DFT results

Calculations on InAl2NAs2 (P3m1) (+1.5% biaxial strain in the (0001) plane) with PBEsol+D3(BJ) yield an energy relative to the unstrained structure of 4.725 meV per atom and an average of the two in-plane principal stresses (tension taken as positive) of 2.541 GPa. Calculations on Hf2TaVC4 (I4/mmm) with PET-OMat-S (machine-learned potential) yield an arithmetic mean of the Voigt and Reuss shear moduli of 186.5 GPa, a Hill Young's modulus E_H of 448.9 GPa, a single-crystal elastic constant C11 of 545.2 GPa, a single-crystal elastic constant C12 of 113.2 GPa, a single-crystal elastic constant C13 of 106.3 GPa and a single-crystal elastic constant C33 of 528.1 GPa. Calculations on ordered ZrPtGe0.5Si0.5 (R3m) with PBEsol yield a cell volume per atom of 19 Å³ per atom. With HSE06, we obtain for CrPt4Pd (Pmmm) a computed bandgap energy of 0.0 eV. With r2SCAN, we obtain for IrN2 (P21/c) (+2.4% uniaxial strain along [010]) (remark: without LO-TO splitting) a highest-frequency Γ mode without LO–TO splitting of 873 cm⁻¹. Experimentally, PbBr2 (Pnma) at ambient pressure has an optical gap of 3.97 eV (8 K, polarized reflectance). Calculations on cotunnite-type PbBr2 (external pressure of 6 GPa) with DD-r2SCANH yield a computed lowest direct band-gap energy E_dir of 4.463 eV. Calculations on tetragonal SrTiO3 (I4/mcm) (+1.2% shear strain between [110] and [001]) with r2SCAN yield a minimum optical phonon frequency ω_min at the Γ point (imaginary modes negative) of -91.58 cm⁻¹. With PBEsol, we obtain for Pt2RhAuZn2 (I4/mmm) a K_0 of 208 GPa. With HISS+SOC, we obtain for Sc3InO (Pm-3m) a computed bandgap energy of 0.0 eV. Calculations on BaSrCa2As2O (I4mm) with r2SCAN (remark: doubtful: two programs disagree under PBEsol; without LO-TO splitting) yield a highest-frequency Γ mode without LO–TO splitting of 347 cm⁻¹. When Bi2S3 (Pnma) is measured, the smallest direct gap is 1.7 eV (electrodeposited film). Calculations on orthorhombic Bi2S3 (under +3.6% shear between [010] and [100]) with DD-RSH-CAM yield a computed lowest direct band-gap energy E_dir of 2.166 eV. With HSE06, we obtain for Mg7In (Fm-3m) an E_form of 0.0 eV/atom.